Computed values

cubic As1 Li3 Se4 in P-43m, no. 215
functional: GGA-PBEsol
remark: without LO-TO splitting
top zone-centre optical mode: 374 cm^-1

monoclinic C1 Ge2 Si4 Sn1 in Cm, no. 8, biaxial ε∥ = -1.5%, (001) plane
functional: GGA-PBEsol
remark: without LO-TO splitting
top zone-centre optical mode: 737 cm^-1

trigonal Ca1 Te3 Y2 in P-3m1, no. 164
functional: SevenNet-l3i5 (machine-learned potential)
remark: without LO-TO splitting
top zone-centre optical mode: 144 cm^-1

trigonal Hf1 Nb1 Te6 Zr1 in P3m1, no. 156, biaxial ε∥ = +0.8%, (0001) plane
functional: rVV10
remark: without LO-TO splitting
top zone-centre optical mode: 219 cm^-1

MoCoRh5Ga in Pmmm
functional: GGA-PBEsol
remark: without LO-TO splitting
top zone-centre optical mode: 255 cm^-1

Bi2OS2 in P4/nmm, +6.75% shear strain between [001] and [100]
functional: PET-OMat-S+D3(BJ) (machine-learned potential)
remark: without LO-TO splitting
top zone-centre optical mode: 471 cm^-1

B19 VPt in Pmma, no. 51, -0.8% uniaxial strain parallel to [010]
functional: MACE-MPA-0 (machine-learned potential)
remark: without LO-TO splitting
top zone-centre optical mode: 219 cm^-1

1T-hafnium disulfide in P-3m1, no. 164, +3% shear, axes [1-100] and [11-20]
functional: r2SCAN+D3(BJ)
remark: without LO-TO splitting
top zone-centre optical mode: 336 cm^-1
experimental value: unstrained HfS2 (1T, P-3m1): highest zone-centre phonon 340.2 cm⁻¹ (300 K, Raman scattering)

trigonal Ag3 In2 Ni1 in P-3m1, no. 164
functional: GGA-PBEsol
remark: without LO-TO splitting
top zone-centre optical mode: 165 cm^-1

orthorhombic Hf3 Mo1 in Immm, no. 71, in the unit cell of Ti3Mo
functional: r²SCAN
remark: without LO-TO splitting
top zone-centre optical mode: 219 cm^-1

V4AuC2P in P-6m2
functional: PET-OMat-S (machine-learned potential)
remark: without LO-TO splitting
top zone-centre optical mode: 657 cm^-1

orthorhombic barium disilicide, +1.5% uniaxial strain parallel to [001]
functional: GGA-PBEsol
remark: without LO-TO splitting
top zone-centre optical mode: 485 cm^-1
experimental value: BaSi2 (orthorhombic, Pnma): highest zone-centre phonon 486 cm⁻¹ (film, Raman microscopy)

rhombohedral Ga1 Ru1 Sr2 in R3m, no. 160, at p = 1.5 GPa
functional: r²SCAN
remark: without LO-TO splitting
top zone-centre optical mode: 257 cm^-1

orthorhombic BaZrF6 (barium hexafluorozirconate) in Cmme, no. 67, biaxially strained by +3% in the (001) plane, cell otherwise fixed
functional: PET-OMat-S (machine-learned potential)
remark: without LO-TO splitting
top zone-centre optical mode: 516 cm^-1

rhombohedral Bi2 Se2 Sn1 Te2 in R3m, no. 160, biaxially strained by +1.6% in the (0001) plane, cell otherwise fixed
functional: rVV10
remark: without LO-TO splitting
top zone-centre optical mode: 150 cm^-1

Mn3Pt2 in P4/mmm, -2% uniaxial strain along [100]
functional: r²SCAN
remark: not the ground state; doubtful; without LO-TO splitting
top zone-centre optical mode: 262 cm^-1